First-principles data

r2SCAN predicts that gray antimony (Sb) (under 0.5 GPa pressure) has a Drude plasma energy (mean over directions) of 2.488 eV, a Drude plasma energy (in the basal plane) of 2.846 eV, a Drude plasma energy (along c) of 1.542 eV, a resistivity times mean free path, ρλ (mean over directions) of 80.20 10⁻¹⁶ Ω m², a resistivity times mean free path, ρλ (in the basal plane) of 63.09 10⁻¹⁶ Ω m² and a resistivity times mean free path, ρλ (along c) of 175.2 10⁻¹⁶ Ω m².
Experiment gives ZrC (Fm-3m) a Poisson's ratio of 0.2 (face-centred cubic), a longitudinal speed of sound of 8.24 km/s (298 K) and a Debye temperature of 649 K (NaCl type, calorimetric). r2SCAN predicts that rock-salt ZrC [Fm-3m] has a Drude plasma energy (mean over directions) of 3.220 eV, a resistivity times mean free path, ρλ (mean over directions) of 32.36 10⁻¹⁶ Ω m², a Poisson's ratio (Hill average) of 0.201, a longitudinal speed of sound in a polycrystal of 8.382 km/s, a transverse speed of sound in a polycrystal of 5.127 km/s and an elastic Debye temperature of 715.5 K.
PBEsol predicts that Sn$_2$Ag [Fm-3m] (constrained to the PtSn$_2$ lattice) has a Drude plasma energy (mean over directions) of 8.577 eV and a resistivity times mean free path, ρλ (mean over directions) of 8.438 10⁻¹⁶ Ω m².
In the lab, unstrained In (I4/mmm) shows a plasma energy of 10.9 eV (unrestricted Drude plus two-Lorentz fit). PW91 predicts that body-centered tetragonal In (+4.5% [001]/[100] shear strain) (remark: doubtful: the k-mesh, or the interpolation on it, may be too coarse) has a Drude plasma energy (mean over directions) of 10.13 eV and a resistivity times mean free path, ρλ (mean over directions) of 7.354 10⁻¹⁶ Ω m².
RPBE gives B2 RhAl [Pm-3m] a Drude plasma energy (mean over directions) of 4.780 eV and a resistivity times mean free path, ρλ (mean over directions) of 17.36 10⁻¹⁶ Ω m².
RPBE gives CdSr [Pm-3m] (+1.12% [001]/[110] shear strain) (remark: doubtful: the differences between the cells may be largely numerical noise or rounding) a Drude plasma energy (mean over directions) of 4.944 eV and a resistivity times mean free path, ρλ (mean over directions) of 15.07 10⁻¹⁶ Ω m².
r2SCAN gives rock-salt ScP [Fm-3m] a Drude plasma energy (mean over directions) of 2.680 eV, a resistivity times mean free path, ρλ (mean over directions) of 49.81 10⁻¹⁶ Ω m², a Poisson's ratio (Hill average) of 0.222, a longitudinal speed of sound in a polycrystal of 7.645 km/s, a transverse speed of sound in a polycrystal of 4.572 km/s and an elastic Debye temperature of 566.5 K.
PBEsol predicts that AuYGe [P6$_3$mc] (constrained to the LuAuGe lattice) has a Drude plasma energy (mean over directions) of 1.506 eV, a Drude plasma energy (in the basal plane) of 1.658 eV, a Drude plasma energy (along c) of 1.141 eV, a resistivity times mean free path, ρλ (mean over directions) of 90.42 10⁻¹⁶ Ω m², a resistivity times mean free path, ρλ (in the basal plane) of 82.53 10⁻¹⁶ Ω m² and a resistivity times mean free path, ρλ (along c) of 111.8 10⁻¹⁶ Ω m².
PBEsol gives ScAuGe [P63mc] (-4.5% biaxial strain in the (0001) plane, other dimensions held) a Drude plasma energy (mean over directions) of 1.520 eV, a Drude plasma energy (in the basal plane) of 1.639 eV, a Drude plasma energy (along c) of 1.250 eV, a resistivity times mean free path, ρλ (mean over directions) of 63.80 10⁻¹⁶ Ω m², a resistivity times mean free path, ρλ (in the basal plane) of 73.67 10⁻¹⁶ Ω m² and a resistivity times mean free path, ρλ (along c) of 50.31 10⁻¹⁶ Ω m².
PBEsol gives B2 RhY a Drude plasma energy (mean over directions) of 4.367 eV and a resistivity times mean free path, ρλ (mean over directions) of 14.61 10⁻¹⁶ Ω m².
PBEsol predicts that AlB2-type TiB$_2$ (remark: doubtful) has a Drude plasma energy (mean over directions) of 3.563 eV and a Drude plasma energy (in the basal plane) of 3.650 eV.
PBEsol predicts that kotulskite (PdTe) [P63/mmc] (at 2 GPa) (remark: doubtful) has a Drude plasma energy (mean over directions) of 5.969 eV and a Drude plasma energy (in the basal plane) of 5.462 eV.